## C20Cl14N4 [P-1], at 3 GPa
HSE06+D3 results
lattice constant a: 7.525 Å
lattice constant b: 8.103 Å
lattice constant c: 10.25 Å
density: 2.313 g/cm³
mean distance to the nearest neighbour: 1.481 Å

## ZrTaW₂C₄ (zirconium tantalum tungsten carbide) [No. 12], pressure: 3 GPa
r²SCAN results
lattice constant a: 10.40 Å
lattice constant b: 3.141 Å
lattice constant c: 5.502 Å
density: 12.89 g/cm³
mean distance to the nearest neighbour: 2.175 Å
shortest distance from Ta to its first shell of neighbours: 2.196 Å

## Se (selenium) [No. 15]
r2SCAN+D3(BJ) results
lattice constant a: 20.29 Å
lattice constant b: 10.28 Å
lattice constant c: 9.158 Å
density: 4.462 g/cm³
mean distance to the nearest neighbour: 2.347 Å
β of the conventional cell: 99.91 °
measured: Se (hexagonal chains, P3121): density = 4.81 g/cm³ (298 K)

## VClBr3 [Pmn21]
r2SCAN+D3(BJ) results
lattice constant a: 7.676 Å
lattice constant b: 6.578 Å
lattice constant c: 6.359 Å
density: 3.373 g/cm³
mean distance to the nearest neighbour: 2.223 Å
shortest distance from Cl to its first shell of neighbours: 2.138 Å

## Ni₂CuSn₄ intermetallic [No. 166], biaxially strained by +1% in the (0001) plane
r²SCAN results
lattice constant a: 4.221 Å
lattice constant c: 25.72 Å
density: 8.230 g/cm³
mean distance to the nearest neighbour: 2.580 Å
shortest distance from Cu to its first shell of neighbours: 2.484 Å
longest distance from Cu to its first shell of neighbours: 2.766 Å

## PdSn3 [Cmce], +3% biaxial strain in the (100) plane
r²SCAN results
lattice constant a: 16.91 Å
lattice constant b: 6.704 Å
lattice constant c: 6.729 Å
density: 8.053 g/cm³
mean distance to the nearest neighbour: 2.858 Å
shortest distance from Pd to its first shell of neighbours: 2.839 Å
measured: PdSn3 (Cmce): a = 17.147, b = 6.458, c = 6.488 Å (diffraction, on the paper's own axes)

## Pb₂ZnO₂Cl₂ [No. 12]
r2SCAN+rVV10 results
lattice constant a: 11.50 Å
lattice constant b: 3.790 Å
lattice constant c: 7.483 Å
density: 6.989 g/cm³
mean distance to the nearest neighbour: 2.246 Å
β of the conventional cell: 121.9 °

## Ti5Co2 [C2/c], at 15 GPa
r²SCAN results
lattice constant a: 13.09 Å
lattice constant b: 5.512 Å
lattice constant c: 5.359 Å
density: 6.144 g/cm³
mean distance to the nearest neighbour: 2.270 Å
shortest distance from Ti to its first shell of neighbours: 2.208 Å

## Y₂C₃N₆ [No. 12], +2% uniaxial deformation along [010]
HSE results
lattice constant a: 14.19 Å
lattice constant b: 3.861 Å
lattice constant c: 5.195 Å
density: 3.495 g/cm³
mean distance to the nearest neighbour: 1.421 Å
shortest distance from Y to its first shell of neighbours: 2.331 Å

## Ga₄Al₃In₃P₄Sb₆ [No. 8]
HSE results
lattice constant a: 34.80 Å
lattice constant b: 4.235 Å
lattice constant c: 7.332 Å
density: 4.803 g/cm³
mean distance to the nearest neighbour: 2.506 Å
β of the conventional cell: 94.00 °

## LiCu2SbSe4 [I-42m]
r²SCAN results
lattice constant a: 5.781 Å
lattice constant c: 11.25 Å
density: 5.050 g/cm³
mean distance to the nearest neighbour: 2.445 Å

## Ge₄Si₇C [No. 156]
r²SCAN results
lattice constant a: 3.790 Å
lattice constant c: 18.65 Å
density: 3.572 g/cm³
mean distance to the nearest neighbour: 2.282 Å
shortest distance from C to its first shell of neighbours: 2.016 Å
longest distance from C to its first shell of neighbours: 2.255 Å